Computed values

At the r2SCAN meta-GGA level, AgAl6 (C2/m) (on the lattice of CuAl6) shows a room-temperature resistivity of 4.7 uOhm cm.
According to r2SCAN+D4, NaCsPH (#156) (under an applied pressure of 2 GPa) has a V/N of 24.6 A^3/atom.
According to evGW0@r2SCAN, NbCuNa<sub>2</sub>S<sub>4</sub> (#121) has a computed band gap of 1.89 eV.
At the HISS+SOC level, Ag<sub>3</sub>SbSe<sub>3</sub> (#161) (fixed Ag<sub>3</sub>SbS<sub>3</sub> cell) shows a computed band gap of 1.20 eV.
According to r2SCAN-L, ZrGa2-type Al<sub>2</sub>Ti has a density of states N(E) averaged over approximately E<sub>F</sub> ± 0.2 eV of 0.426 states/eV per atom.
According to r2SCAN meta-GGA, SnSrLa<sub>2</sub>O<sub>6</sub> (#148) has a V/N of 15.7 A^3/atom.
At the BEEF-vdW level, HfTaSe2Te2 (P2/m) shows a V/N of 27.7 A^3/atom.
At the r2SCAN meta-GGA level, AlInSc<sub>4</sub> (#187) (+4.5% [0001]/[1-100] shear strain) shows a lowest Γ-point phonon frequency excluding acoustic modes (imaginary reported as negative) of 80.21 cm-1.
According to DFT (PBEsol), InLiTe<sub>2</sub> (#166) has a V/N of 26.3 A^3/atom.
At the DFT-LDA level, Fe3Al (Fm-3m) shows a V/N of 11.0 A^3/atom.
At the HSE06 hybrid DFT level, CuScS<sub>2</sub> (#113) shows a formation energy per atom of -1.49 eV/atom.
According to MACE-MPA-0 (machine-learned potential), K2Li2SrP2 (R-3m) has a C44 of 3.76 GPa and a Poisson's ratio (Hill) of 0.267.
According to r2SCAN meta-GGA, AlNi<sub>4</sub>PdP (#123) has a lattice parameter a of 3.618 angstrom, a c lattice constant of 6.356 angstrom, a mass density of 7.968 g cm⁻³ and a mean NN distance of 2.315 angstrom.
According to PET-OMat-S (machine-learned potential), Al<sub>4</sub>NiSi (#123) (remark: without LO-TO splitting) has a maximum zone-center phonon frequency (no LO-TO splitting) of 327 cm-1.
According to DFT-LDA, AlCl3 (R-3, #148) (external pressure of 6 GPa) has a V/N of 17.9 A^3/atom. Experimentally, AlCl3 (C2/m) at ambient pressure has a volume of 22.09 Å³/atom (diffraction).
According to PET-MAD-S 1.6 (machine-learned potential), HfSn<sub>2</sub>GeAs<sub>4</sub> (#8) (remark: without LO-TO splitting) has a maximum zone-center phonon frequency (no LO-TO splitting) of 272 cm-1.
At the PET-OMat-S (machine-learned potential) level, kesterite SnZnAg<sub>2</sub>Te<sub>4</sub> (biaxial ε<sub>∥</sub> = +2.25%, (001) plane) shows a strain energy of 4.126 meV/atom and a mean in-plane stress σ<sub>∥</sub> (positive = tensile) of 0.866 GPa.
According to WC, CuMn (#123) has a density of states N(E) averaged over approximately E<sub>F</sub> ± 0.4 eV of 0.708 states/eV per atom and a maximum local spin moment of 3.330 μ_B.
At the PBEsol+U level, NiTlF<sub>6</sub> (#148) shows a density of states N(E) averaged over approximately E<sub>F</sub> ± 0.2 eV of 0.378 states/eV per atom, a spin polarisation of the electronic states near the Fermi level of 100 % and a maximum local spin moment of 1.214 μ_B.
According to r2SCAN meta-GGA, Al<sub>5</sub>Cu (#47) has a room-temperature resistivity of 4.5 uOhm cm.
According to LAK, Hf<sub>3</sub>SSe<sub>4</sub>Te (#156) (under uniaxial strain of -0.5% in the [11-20] direction) has a density of states N(E) averaged over approximately E<sub>F</sub> ± 0.2 eV of 0.145 states/eV per atom.
At the MACE-MPA-0 (machine-learned potential) level, RuCoNiAl3 (P4mm) shows a polycrystalline shear modulus in the Voigt-Reuss-Hill approximation of 100.5 GPa, a VRH Young's modulus of 253.7 GPa, a C11 of 284.1 GPa, a C12 of 132.0 GPa, a C13 of 117.4 GPa and a C33 of 302.2 GPa.
At the DFT (PBEsol) level, Be<sub>4</sub>Mg<sub>2</sub>S<sub>3</sub>Se<sub>3</sub> (#156) shows a formation energy per atom of -1.00 eV/atom.
According to r2SCAN meta-GGA, Zn<sub>2</sub>BeMgTe<sub>4</sub> (#156) has a lowest Γ-point phonon frequency excluding acoustic modes (imaginary reported as negative) of 33.91 cm-1, an average ε<sub>∞</sub> of 6.721, a long-wavelength index of refraction (isotropic average) of 2.592 and a Δn (n<sub>e</sub> − n<sub>o</sub>) of 0.004.